Simulation summary

According to PBEsol, HfTiN in Cmmm has a density of states within about 0.2 eV of the Fermi energy of 0.451 states/eV per atom.
At the PBEsol level, hexagonal cuprous aluminate (CuAlO₂) in P6₃/mmc (cell parameters taken from CuGaO₂) shows an ε(0) of 10.1. Measurements on unstrained CuAlO2 (R-3m) find a static permittivity of 5.5 (single crystal, along c, polarized infrared reflectance).
According to PBE+D3(BJ), trigonal hafnium ditelluride (HfTe₂) in P-3m1 has an atomic volume of 28.4 Å³/atom.
According to PBEsol, tetragonal BaSrZr₂O₆ in P4/mmm ((001)-plane biaxial strain: +3%) (remark: doubtful) has a mh* (harmonic average over directions) of 1.292 m_e.
At the PBEsol level, orthorhombic CdHg₂ZnTe₄ in Pmm2 shows a calculated bandgap of 0.00 eV.
At the PBE+rVV10L level, tetragonal InNaO in P4/mmm ((001)-plane biaxial strain: -2.4%) shows an atomic volume of 16.4 Å³/atom.
According to r²SCAN, cubic Cs₂PtAuO₆ in Fm-3m (at 5 GPa) has a density of states within about 0.2 eV of the Fermi energy of 1.081 states/eV per atom.
At the PET-OMat-S (machine-learned potential) level, rhombohedral TiTa₂Nb₂N₅ in R3m shows a lowest ω_opt(Γ) (< 0 if imaginary) of 72.44 cm^-1.
According to PBEsol, Mg4ReN4 in P-43m (+3% biaxial strain in the (001) plane) has a magnetization M of 0.20 μ_B/atom.
At the PBE level, Ga2Al3P3As2 in R3m (+1.5% biaxial strain in the (0001) plane) shows an effective mass of electrons of 0.11 m_e.
According to WC, tetragonal Tb₂BiO₂ in I4/mmm ((100)-plane biaxial strain: +1.5%) has a magnetization M of 2.37 μ_B/atom.
According to PBE, CV2 in P-3m1 has a ΔHf of -0.52 eV atom⁻¹. Experimentally, CV2 (phase not stated) has a formation enthalpy of -146 kJ/mol (298 K).
According to WC, Ti₂InC MAX phase has an atomic volume of 14.8 Å³/atom.
At the PBEsol level, monoclinic TaVNb₂O₁₀ in Cm (remark: doubtful) shows an effective mass of electrons of 0.59 m_e.
According to PBE, tetragonal TaNiAl₂ in I4/mmm has a stiffness matrix element C44 of -3.27 GPa.
According to PET-OMat-S (machine-learned potential), rhombohedral MnTi₂PbO₆ in R3 has an arithmetic mean of the Voigt and Reuss shear moduli of 42.98 GPa, an E_Hill of 114.7 GPa, a stiffness matrix element C11 of 238.0 GPa, a stiffness matrix element C12 of 97.65 GPa, a stiffness matrix element C13 of 58.69 GPa and a stiffness matrix element C33 of 161.1 GPa.